First-principles data

## CuAgCrO4 (I-4)
vdW-DF2 results
average electron effective mass: 0.75 m_0

## red lead (Pb3O4) (Pbam)
r2SCAN+rVV10 results
mean atomic volume: 16.5 Å3/atom
experiment: Pb3O4 (P42/mbc): volume = 18.20 Å³/atom (293 K, diffraction)

## TcPt3O6 (Cmmm), ε_biax = +1.5% in the (010) plane
r2SCAN+SOC results
density of electronic states g(E) within roughly 0.2 eV on either side of the Fermi level: 0.298 states/eV per atom
elastic strain energy: 6.300 meV atom⁻¹
average in-plane stress (tensile positive): 5.948 GPa

## CaIr2Sn7 (I4/mmm)
r2SCAN meta-GGA results
a-axis lattice constant: 4.589 Å
length of lattice vector c: 22.25 Å
mass per unit volume: 8.900 g cm⁻³
mean nearest-neighbor separation: 2.862 Å

## Cr3B4 (Immm), at a pressure of 12 GPa
PET-OMat-S (machine-learned potential) results
mean atomic volume: 7.7 Å3/atom
experiment: Cr3B4 (Immm) at ambient pressure: volume = 8.20 Å³/atom (diffraction)

## CdSnMg2Te4 (I-4)
TASK results
harmonic average of the effective mass of holes over crystal directions: 0.628 m_0

## layered perovskite distrontium ruthenate, at a pressure of 5 GPa
MS2 results
density of electronic states g(E) within roughly 0.2 eV on either side of the Fermi level: 0.481 states/eV per atom

## Sr2Ga2Se5 (Ima2)
r2SCAN meta-GGA results
mass per unit volume: 4.775 g cm⁻³
mean nearest-neighbor separation: 2.557 Å
a-axis lattice constant: 17.67 Å
b-axis lattice constant: 7.786 Å
length of lattice vector c: 7.174 Å
mean first-shell distance ⟨R⟩ for the Ga site: 2.583 Å